| Crystal | Space group | Method | Remark | Calculated band gap [eV] | expt. |
|---|---|---|---|---|---|
| MgPa2O6 | #162 | HSE | - | 4.79 | - |
| PdSnF6 | #148 | HSE | - | 4.20 | - |
| MgAl2Ta2WN6 | #63 | DD-RSH-CAM with spin-orbit coupling | - | 1.41 | - |
| Cu2InAlSeS3 | #1 | HSE06 with spin-orbit coupling | - | 1.88 | - |
| double perovskite Sr2InSbO6 | - | HSE | - | 3.56 | band gap = 4.2 eV (powder, diffuse reflectance) |
| LiIn2GaSb2Te2 | P-4m2 | r2SCAN+rVV10 | - | 0.61 | - |
| Ge10O17 | #1 | r²SCAN | - | 2.26 | - |
| La2InAlO6 | #14 | r2SCANh | - | 5.73 | - |
| BaSrPb2O6 | #31 | HSE | - | 1.04 | - |
| Li2Pb2TeSe2 | R-3m | HSE06 with spin-orbit coupling | - | 1.02 | - |
| magnesium orthosilicate | #227 | GW (G0W0 from r2SCAN) | - | 8.65 | Mg2SiO4 (forsterite, Pnma): band gap = 8.8 eV (298 K, approximate value) |
| BiInS3 | #62 | HSE | - | 2.21 | BiInS3 (Pnma): band gap = 1.3 eV (film, 500 nm, optical absorption) |
| Na2HSiTe3O12F | #8 | HSEsol | - | 3.01 | - |
| Sc2SnTe | #141 | r2SCAN+rVV10 | - | 0.00 | - |
| CaCo2O4 | #10 | HSE | - | 3.89 | - |
| TiSn2O6 | #35 | an optimally tuned hybrid with spin-orbit coupling | - | 4.37 | - |
| Ca5Y2O8 | #71 | HSE | - | 4.73 | - |
| KCaReO5 | P4/nmm | HSE | - | 3.32 | - |
| NaAlTe2 | #140 | HSE | - | 2.02 | - |
| LaYCu6Ga4Rh4O24 | P2/m | HSE | - | 1.09 | - |
| EuLu6ZrMo12O48 | #1 | HSE | - | 0.85 | - |
| Ba3Tb2O4(O2)2 | Cmce | HSE | 4f levels left out | 3.88 | - |
| LaSbS3 | #62 | HSE | - | 1.79 | - |
| W5Mo3Se8S16 | #5 | HSE06+D3 | - | 1.78 | - |
| MgF2 | Pa-3 | r²SCAN | - | 8.03 | MgF2 (P42/mnm): band gap = 12.2 eV |
| PbCu12Zn5Ge6Se24 | C2 | HSE | - | 0.97 | - |
| Ca3Cu12PdO16 | #42 | HSE | - | 2.21 | - |
| Ni3Ir2Cu2Pb | P4/nmm | r²SCAN | - | 0.00 | - |
| Be2AsBr | #122 | HSE | - | 3.00 | - |
| Fe3O3(AsO4) | #160 | HSE | - | 3.88 | - |
| Ta2FeIrGeSb | #31 | HSE | - | 1.47 | - |
| Ce3BiGe4O16 | #21 | HSE | - | 0.61 | - |